{"compound": "TiW3S4Se4", "space_group": "P3m1, #156", "method": "r2SCAN+D3(BJ)", "K0 [GPa]": 54}
{"compound": "Li2MgI4", "space_group": "Cmmm, #65", "method": "PET-OMat-S (machine-learned potential)", "K0 [GPa]": 15}
{"compound": "beta-Sn", "space_group": "I41/amd", "system": "+1.2% uniaxial strain along [001]", "method": "SG4", "average DOS within approximately ±0.2 eV of the Fermi level [states/eV per atom]": 0.460, "average Fermi velocity [10⁵ m/s]": 12.87, "strain energy per atom [meV per atom]": 0.717, "axial stress under uniaxial loading (tensile positive) [GPa]": 0.868}
{"compound": "HgSbAs", "space_group": "R3m, #160", "method": "PBEsol+D3(BJ)", "theoretical energy band gap [eV]": 0.0}
{"compound": "Rh2BiAsS2", "space_group": "P2_1, #4", "method": "mBJ", "remark": "doubtful", "effective mass of electrons [m_e]": 0.92}
{"compound": "CaZnOS", "space_group": "P63mc", "method": "DD-RSH-CAM", "theoretical energy band gap [eV]": 4.9, "lab value": "band gap = 3.7 eV (experimental value quoted from Sambrook et al. 2007)"}
{"compound": "Mo8Pd", "space_group": "I4/mmm, #139", "method": "PBEsol", "wavenumber of the lowest-lying optical phonon at the Brillouin zone centre (negative if imaginary) [cm^-1]": 80.59}
{"compound": "BaP2O4H4", "space_group": "Ccce", "method": "MS-B86bl", "effective mass of electrons [m_e]": 0.74}
{"compound": "ordered Hf0.5Ti0.5NiSi", "space_group": "R3m, #160", "system": "biaxially strained by -1.5% in the (0001) plane, cell otherwise fixed", "method": "HSE06", "mean nearest-neighbor separation [Å]": 2.370, "minimum first-shell coordination distance d_min of Ti [Å]": 2.355, "longest Ti bond length in the first coordination shell [Å]": 2.393}
{"compound": "RaP2O6", "space_group": "P-31m, #162", "method": "PET-MAD-S 1.6 (machine-learned potential)", "K0 [GPa]": 130}
{"compound": "CsAlS2", "space_group": "Immm", "system": "at 8 GPa", "method": "M06-HF", "theoretical energy band gap [eV]": 8.4}
{"compound": "BeCuGaSe3", "space_group": "Cc, #9", "system": "-0.5% (001) biaxial strain", "method": "r2SCAN", "remark": "doubtful", "directionally averaged hole effective mass (harmonic mean) [m_e]": 0.440}
{"compound": "BaZnO2", "space_group": "P3_121, #152", "system": "-1.6% (10-10) biaxial strain", "method": "optB88-vdW", "effective mass of electrons [m_e]": 0.37}
{"compound": "Zr2Fe3Co", "space_group": "P6_3/mmc, #194", "method": "MACE-MPA-0 (machine-learned potential)", "E_form [eV atom⁻¹]": -0.3}
{"compound": "ordered Mg0.2Cd0.6Zn0.2S0.6Se0.4", "space_group": "Cm, #8", "system": "Cm atomic arrangement with 42% mixed pairs", "method": "HSE06", "theoretical energy band gap [eV]": 2.1}
{"compound": "CaY3Al8", "space_group": "R3m", "system": "-1% biaxial strain in the (0001) plane", "method": "r2SCAN", "average DOS within approximately ±0.4 eV of the Fermi level [states/eV per atom]": 0.497, "strain energy per atom [meV per atom]": 2.202, "half-trace of the in-plane stress tensor (compression negative) [GPa]": -1.741}
{"compound": "CuAgAl2Te4", "space_group": "Ama2, #40", "method": "r2SCAN", "relative energy vs. I-4 ordering [meV per atom]": 65.53}
{"compound": "FeCoMn", "space_group": "Pnma, #62", "system": "+2% strain applied along the [010] axis", "method": "HSE12s", "theoretical energy band gap [eV]": 0.0}
{"compound": "Ba2TaSnO6", "space_group": "P4/mmm, #123", "method": "HSE06", "K0 [GPa]": 123}
{"compound": "SrAu2In2", "space_group": "P4/nmm, #129", "method": "MS1", "V/N [Å^3/atom]": 25, "lab value": "SrAu2In2 (Pnma): volume = 24.10 Å³/atom (273 K, diffraction)"}
{"compound": "NbS", "space_group": "P4/nmm, #129", "method": "PBEsol", "V/N [Å^3/atom]": 15, "lab value": "NbS (P-6m2): volume = 15.55 Å³/atom (diffraction)"}
{"compound": "Zr4O2SbS", "space_group": "P-6m2, #187", "method": "LDA", "theoretical energy band gap [eV]": 0.0}
{"compound": "ordered Hf0.5Ti1.5CN", "space_group": "Pmmm, #47", "system": "+0.5% (001) biaxial strain", "method": "r2SCAN", "V/N [Å^3/atom]": 11}
{"compound": "VSnO4", "space_group": "Pmn2_1, #31", "method": "HSE06", "V/N [Å^3/atom]": 12}